compound & symmetry & case & measured & functional & remark & result \\
\hline
3C-SiC & F-43m, #216 & - & - & G0W0 from r2SCAN & - & theoretical lowest direct energy gap at the G0W0 level including spin–orbit interaction 6.02 eV; theoretical Eg,dir − Eg (G0W0+SOC) 3.45 eV \\
ordered Mg0.2Zn0.8O & I4/m, #87 & - & - & DFT (r2SCAN) & or more & smallest splitting between the lowest and next conduction bands near the conduction band minimum 5.00 eV; splitting between the lowest and next conduction bands at the conduction band minimum 5.00 eV \\
Nb2ZrC3 & I4/mmm, #139 & spin-orbit: if heavy & - & r2SCAN with the coupling to phonons & - & r2SCAN electronic specific heat coefficient γ, including any spin-orbit correction 9.06 mJ/(mol K²) \\
monoclinic WO2 & - & - & density = 10.8 g/cm³ (monoclinic, 298 K) & r2SCAN+U & - & density 10.46 g/cc; E_hull (compound itself excluded from the hull) 54 meV per atom \\
In2ScS4 & P-3m1, #164 & - & - & r2SCAN+rVV10 & - & net spin moment 0.00 μB/atom \\
orthorhombic NbBiO4 & - & spin-paired calculation & NbBiO4 (P-1): band gap = 3.36 eV (powder, diffuse reflectance); NbBiO4 (phase not stated): density = 7.297 g/cm³ (from XRD lattice parameters) & hybrid DFT (HSE06) & - & theoretical minimum direct energy gap 4.53 eV; density 7.24 g/cc \\
SbTe & P-3m1, #164 & - & - & rev-vdW-DF2 & - & density 6.38 g/cc; E_hull (compound itself excluded from the hull) 239 meV per atom; density of states at the Fermi level 0.63 per eV per atom \\
BiCu3La3Sb3 & R3c, #161 & temperature: 900, bands: hse06, carriers: holes, doping: 19 & - & AMSET without the carriers' screening of phonons (r2SCAN's bands fitted to HSE06's, with spin-orbit coupling) & - & Seebeck coefficient calculated with AMSET at 900 K and a hole concentration of 10¹⁹ cm⁻³ -38 μV K⁻¹; peak thermoelectric power factor (PF) for holes calculated with AMSET at 900 K 59.7 μW/(cm K²); maximum p-type power factor along the best axis at 900 K from AMSET 69.8 μW/(cm K²); ratio of the maximum p-type power factor along the best axis to the worst-axis power factor at the same carrier concentration (AMSET, 900 K) 1.3; ZT_max (p-type, T = 900 K, κph assumed) 1.60 \\